Simulation summary

| Crystal | Space group | Case | Theory | Remark | Result | lab value |
|---|---|---|---|---|---|---|
| HfNb$_3$Co$_8$Ru$_4$ | Pm$\bar{3}$m, no. 221 | - | SevenNet-l3i5 (machine-learned potential) | - | lowest Γ-point phonon frequency excluding acoustic modes (imaginary reported as negative) -116.7 1/cm | - |
| Ta4C5 | I4/m | on the lattice of Ta4N5 | r2SCAN | - | calculated band gap 0.0 eV | - |
| Tl4HClBr2 | P2/m | - | r²SCAN-L | - | formation energy from the elements -0.7 eV atom⁻¹ | - |
| Pb$_2$CaB$_6$O$_{12}$ | R$\bar{3}$, no. 148 | - | PBEsol | - | optical absorption threshold at 10 per micron 4.898 eV; 589 nm reflectivity 10.55 %; 589 nm refractive index 1.962; optical constant k at λ = 589 nm 0.000; 193 nm refractive index 2.311; optical constant k at λ = 193 nm 1.069 | - |
| BaLaFeTiO$_6$ | I$\bar{4}$, no. 82 | - | vdW-DF2 | not the ground state | calculated band gap 0.3 eV | - |
| Ni$_2$CoAl$_4$ | P4/mmm, no. 123 | - | r2SCAN | - | DOS near E$_F$ (about ±0.2 eV) 0.307 states/eV per atom; spin polarisation in the vicinity of the Fermi level 6.88 %; arithmetic mean of the Voigt and Reuss shear moduli 90.10 GPa; Young's modulus E in the Hill approximation 224.3 GPa; C11 290.1 GPa; C12 44.73 GPa | - |
| Fe6In2SnPb3 | Imm2 | - | r²SCAN+rVV10 | not the ground state | DOS near E$_F$ (about ±0.4 eV) 0.544 states/eV per atom; spin polarisation in the vicinity of the Fermi level -27.73 %; highest spin magnetic moment among all atomic sites 2.698 μ_B | - |
| CaCuTiH$_6$ | F$\bar{4}$3m, no. 216 | - | PBEsol | - | calculated band gap 0.0 eV | - |
| Nb$_4$InGaC$_2$ | P$\bar{6}$m2, no. 187 | (0001) plane strained biaxially by -2.4% | PBEsol | - | DOS near E$_F$ (about ±0.2 eV) 0.422 states/eV per atom; total energy per atom referenced to zero strain 17.53 meV per atom; half-trace of the in-plane stress tensor (compression negative) -8.052 GPa | - |
| Li5AgS4 | C2/m | - | HSE06 | - | calculated lowest direct bandgap 1.544 eV; median photon energy of the optical transitions 2.781 eV | - |
| Na$_3$Ag$_3$Sb$_2$ | R$\bar{3}$m, no. 166 | - | AM05 | - | cell volume per atom 25 Å3/atom | - |
| Cu$_2$SiS$_2$Te | Imm2, no. 44 | same cell size and shape as Cu$_2$GeS$_2$Te | PBEsol | - | shear sound speed (polycrystalline) 2.663 km s⁻¹; θ$_D$^el 323.0 K | - |
| CH2ClI | Pna21 | at 2 GPa | r²SCAN+D3(BJ) | - | a 7.864 angstrom; lattice parameter b 4.055 angstrom; c-axis lattice parameter 21.24 angstrom; D$_{calc}$ 3.459 g/cm³; average nearest-neighbor distance 1.432 angstrom; distance from chlorine to the closest atom in its first coordination shell 1.761 angstrom | CH2ClI (Pna21): a = 7.967, b = 4.87, c = 21.351 Å (180 K, diffraction, on the paper's own axes) |
| KNaMnCl$_6$ | C2, no. 5 | uud state | PBE0 | - | magnetic moment 0.1 μB per atom | - |
| I$_2$Br | C2, no. 5 | uniaxial strain ∥ [100]: +1% | GLLB-SC | - | electron effective mass m* 0.81 m0 | - |
| Ba$_2$LuWO$_6$ | P4/mmm, no. 123 | - | LAK | - | DOS near E$_F$ (about ±0.2 eV) 0.197 states/eV per atom | - |